1. TaSe2 (tantalum diselenide) (R-3m, no. 166), under +1.12% shear between [1-100] and [11-20]: rVV10 electronic density of states near the Fermi level (within about 0.2 eV) 0.581 states/eV per atom, average band velocity magnitude at EF 4.664 10⁵ m/s, E_strained − E_unstrained 0.450 meV/atom, τ_shear 0.542 GPa
2. Cu4SrBa (P6/mmm, no. 191): DFT (PBEsol) C33 64.50 GPa, C44 25.03 GPa, polarization-averaged intraband plasma energy 4.390 eV, free-carrier plasma energy in the ab plane 4.849 eV, Drude plasma frequency for light polarized along c 3.284 eV, (ρλ)_avg over directions 16.43 10⁻¹⁶ Ω m²
3. Ge3C (R-3m, no. 166), +2.4% equibiaxial strain in (0001): DFT (LDA) calculated VBM–CBM gap 0.00 eV
4. CaAg3Ga2 (Cmmm), +2% biaxial strain in the (001) plane: DFT (r2SCAN) volume 20.0 Å³ per atom
5. Zr3Ga2ScN6 (C2/m, no. 12): MACE-MPA-0 (machine-learned potential) volume 11.5 Å³ per atom
6. AlNiPtCo2Si (I2_12_12_1, no. 24): DFT (r2SCAN) formation energy -0.17 eV/atom
7. CuNi2Fe (P4/mmm, no. 123), lattice fixed to that of FePd2Cu: PET-OMat-S (machine-learned potential) lowest optical phonon frequency at Γ (imaginary shown as negative) 97.42 cm^-1
8. Au2YBa (P4/mmm, no. 123): hybrid DFT (HSE06) volume 27.1 Å³ per atom
9. SnGa4O8 (C2/m, no. 12): MS-PBEl (remark: doubtful: it includes the strain energy of another functional's geometry) formation energy -1.76 eV/atom
10. Cu2LaGeSi (I4mm, no. 107): DFT (PBEsol) bulk resistivity at room temperature 13.3 μΩ-cm
11. Ba4SbBiO (I4mm): r2SCAN0 calculated VBM–CBM gap 2.05 eV
12. KCsBr2 (R-3m, no. 166), at a pressure of 1 GPa: hybrid DFT (HSE06) lowest optical phonon frequency at Γ (imaginary shown as negative) 64.91 cm^-1
13. SrAuSi3 (Fmm2): optPBE-vdW electronic density of states near the Fermi level (within about 0.4 eV) 0.273 states/eV per atom
14. Ruddlesden–Popper Sr3Ti2O7 (I4/mmm), +1.6% biaxial strain in the (001) plane: rigid-ion Morse (force field) volume 13.4 Å³ per atom; vs measured: unstrained Sr3Ti2O7 (I4/mmm): volume 12.92 Å³/atom (diffraction)
15. SnNi2 (P4/nmm, no. 129): DFT (PBEsol) formation energy -0.19 eV/atom
16. CdCu2SiSeTe3 (Cm, no. 8), uniaxially strained by -3% along [100]: HISS lowest optical phonon frequency at Γ (imaginary shown as negative) 48.92 cm^-1
17. GaMg3Sr (Cmcm, no. 63): DFT (r2SCAN) (remark: doubtful: the cell and its end members may not have kept one structure) mixing energy relative to SrGa4 and SrMg4 in the I4/mmm structure -73.25 meV/atom
18. ZrTi4NbN6 (P3m1): DFT (PBEsol) C33 488.9 GPa, C44 220.8 GPa, ν (Hill average) 0.250, longitudinal sound velocity vl (polycrystalline) 9.129 km s⁻¹, transverse sound velocity vt of the polycrystalline aggregate 5.274 km s⁻¹, Debye temperature from elastic wave velocities 811.5 K
19. Pd2Mo (Immm, no. 71): hybrid DFT (HSE06) (remark: doubtful: it includes the strain energy of another functional's geometry) formation energy -0.11 eV/atom
20. Pb2Rh (Fm-3m, no. 225): MACE-MPA-0 (machine-learned potential) largest normal-mode wavenumber at the simulation cell's Brillouin-zone center 117.4 cm^-1
21. Zr3GeO8 (P-43m, no. 215): DD-r2SCANH calculated smallest direct gap 6.457 eV
22. RhPdCuAl (F-43m): SOGGA electronic density of states near the Fermi level (within about 0.2 eV) 0.291 states/eV per atom, average band velocity magnitude at EF 6.027 10⁵ m/s
23. CdMgTe2 (Pmn2_1, no. 31): r2SCAN+SOC volume 34.5 Å³ per atom
24. HgSrO2 (P6_3/mmc, no. 194): vdW-DF2 volume 21.8 Å³ per atom; vs measured: HgSrO2 (P3221): volume 20.14 Å³/atom (diffraction)
25. InSbO4 (indium antimonate) (Cmcm, no. 63), lattice fixed to that of InAsO4: DFT (PBEsol) (remark: doubtful: two programs disagree under PBEsol) calculated VBM–CBM gap 0.83 eV
26. Ti4Se5 (I4/m, no. 87): DFT (PBEsol) electronic density of states near the Fermi level (within about 0.2 eV) 0.824 states/eV per atom
27. MnTe (manganese telluride) (Cmc2_1, no. 36), +2.4% [100] uniaxial strain, lateral dimensions fixed: optB88-vdW+U largest on-site spin moment 4.546 μ_B, E_strained − E_unstrained 2.944 meV/atom, longitudinal stress in uniaxial tension (+) or compression (−) 1.244 GPa; vs measured: unstrained MnTe (NiAs type, P63/mmc): ordered moment 5 μB (for Mn)
28. ScSbO4 (Cmmm), -1.6% uniaxial strain along [010]: DFT (PBEsol) (remark: without LO-TO splitting) highest-frequency Γ mode without LO–TO splitting 763 cm^-1
29. Cd3MgTe2S2 (Fmm2, no. 42): hybrid DFT (HSE06) calculated VBM–CBM gap 1.70 eV
30. TiCu2Al (Fm-3m), +3% uniaxial strain along [110]: EAM (force field) lowest optical phonon frequency at Γ (imaginary shown as negative) 154.5 cm^-1
31. CuAgLa2 (P4/mmm, no. 123): PET-OMat-S (machine-learned potential) formation energy -0.20 eV/atom
32. Pb3Si5 (R3m): DFT (PBEsol) lowest optical phonon frequency at Γ (imaginary shown as negative) 30.96 cm^-1